DFT results

[r2SCAN+U+rVV10] VReCl6 in P-31m: ΔH_f = -1.14 eV/atom
[r²SCAN] La4Fe3O12 in R-3: ΔH_f = -2.71 eV/atom
[r²SCAN] Cu3GeO5 in P-1: ΔH_f = -0.98 eV/atom
[GGA-PBE] Mn3Ni4Cu2Al3 in Immm: ΔH_f = -0.29 eV/atom
[r²SCAN] GdTa3Ge in Pmmn: ΔH_f = -0.35 eV/atom
[r²SCAN] Gd4Zr3O12 in P-1: ΔH_f = -3.77 eV/atom
[r²SCAN] CaCdSn in P-62m: ΔH_f = -0.58 eV/atom
[r2SCAN+U] Li2CrO2F in P-3m1: ΔH_f = -2.67 eV/atom
[r2SCAN+rVV10] CrTaCl7 in P42/mmc: ΔH_f = -1.52 eV/atom
[r²SCAN] Gd4Cd2As5 in P-3m1: ΔH_f = -1.26 eV/atom
[r2SCAN+rVV10] LaLuSe3 in Cmcm: ΔH_f = -2.25 eV/atom
[GGA-PBE] Rb2LuBr4Cl in P4/mmm: ΔH_f = -1.90 eV/atom
[r2SCAN+rVV10] PbI2 in P6_3/mmc: ΔH_f = -0.65 eV/atom; vs lab value: PbI2 (P-3m1): formation enthalpy = -175.5 kJ/mol (standard enthalpy quoted from a thermochemical table)
[r²SCAN] NbWC in P4/nmm: ΔH_f = -0.39 eV/atom
[r2SCAN0] BeHBO3 in P1: ΔH_f = -2.36 eV/atom
[r²SCAN] KCr3As3 in P2_1/m: ΔH_f = -0.29 eV/atom
[r²SCAN] Ti4VMn6Co in R-3m: ΔH_f = -0.16 eV/atom
[r²SCAN] full-Heusler Co2CrAl: ΔH_f = -0.20 eV/atom
[r2SCAN+U] CaMn4O5 in I-4: ΔH_f = -2.19 eV/atom
[r²SCAN] FeNbO4 in Pnc2: ΔH_f = -2.38 eV/atom
[r2SCAN+D4] Bi2IBr in C2/m: ΔH_f = -0.43 eV/atom
[r2SCAN+rVV10] Cs2NiCdH6 in Fm-3m: ΔH_f = -0.18 eV/atom
[r2SCAN+U] NaNi2SbO6 in R3: ΔH_f = -1.34 eV/atom
[PBE+U] CdMn4O5 in I-4: ΔH_f = -1.86 eV/atom
[r²SCAN] Ca2Tb3GaSi2 in Cmcm: ΔH_f = -0.59 eV/atom
[r²SCAN] MnNi4P in Pmn21: ΔH_f = -0.29 eV/atom
[HSE06] Tl3NbO4 in Imm2: ΔH_f = -1.59 eV/atom
[r²SCAN] CsNa2Pb2Cl7 in I4/mmm: ΔH_f = -1.75 eV/atom
[r2SCAN+U] MoF3 in R-3c: ΔH_f = -2.79 eV/atom
[r²SCAN] T-La2CuO4 in I4/mmm: ΔH_f = -2.85 eV/atom
[r2SCAN+U] Ni2MnTeO6 in R3: ΔH_f = -1.45 eV/atom
[r²SCAN] LaCuSb2 in P4/nmm: ΔH_f = -0.83 eV/atom